Simulation summary

r2SCAN meta-GGA predicts that Pd9Al2Cd (P-3m1) (constrained to the Pd9CdIn2 lattice) has a density of states within about 0.4 eV of the Fermi level of 0.811 states/eV per atom.

HSE06 hybrid DFT gives PbSiC (Imm2) a volume of 18 Å³/atom.

DFT (PBEsol) gives Rh5Zn (P4/mmm) (under biaxial strain of +2.4% in the (001) plane, other dimensions fixed) a lowest optical phonon at the zone centre (negative if imaginary) of 84.72 cm⁻¹.

DFT (PBEsol) predicts that Ti2Mo2N3 (C2/m) has a theoretical band gap of 0.0 eV.

HSE06 hybrid DFT predicts that La2Ag6AlGa3 (P-6m2) has an energy of formation of -0.3 eV/atom.

rigid-ion Morse (force field) gives Sc2ZnSnO6 (R3) (under uniaxial strain of -1% in the [0001] direction) an energy relative to the unstrained cell of 0.761 meV/atom and a uniaxial stress, positive in tension of -2.123 GPa.

HSE06+D3(BJ) gives TaNbCSe2 (P3m1) an elastic constant C33 of 126.8 GPa, an elastic constant C44 of 44.34 GPa and a Poisson's ratio (Hill average) of 0.192.

r2SCAN meta-GGA predicts that NbRuIrCo (Pmmm) has a lattice constant a of 3.767 Å, a lattice constant b of 3.796 Å, a lattice constant c of 3.856 Å, a density of 13.40 g/cm³ and a mean distance to the nearest neighbour of 2.674 Å.

MACE-MPA-0 (machine-learned potential) gives Hf2NbC3 (P-3m1) (-0.8% uniaxial strain along [0001]) (remark: without LO-TO splitting) a top optical phonon of 644 cm-1.

HISS predicts that ScGaZnO4 (R3m) (under biaxial strain of +1.5% in the (0001) plane, other dimensions fixed) has a theoretical smallest direct gap of 5.044 eV.

r2SCAN meta-GGA gives scheelite-type lead tungstate (I41/a) (relaxed from C2/c) a theoretical smallest direct gap of 3.783 eV. Experimentally, PbWO4 (I41/a) has an optical gap of 3.8 eV (Urbach fit of room-temperature absorption edge).

SCAN predicts that HfAg2In (F-43m) has an energy of formation of 0.0 eV/atom.

DFT (PBEsol) gives HfGaAl (P4/nmm) a volume of 17 Å³/atom.

HSE06 hybrid DFT gives CuAlF5 (Immm) a largest spin moment on one atom of 0.860 μB.

SG4 gives Cs2TiSe3 (Cmcm) (under biaxial strain of +2% in the (010) plane, other dimensions fixed) a theoretical band gap of 0.9 eV.

HSE06 hybrid DFT predicts that LuTaGe4 (Amm2) has an energy of formation of -0.4 eV/atom.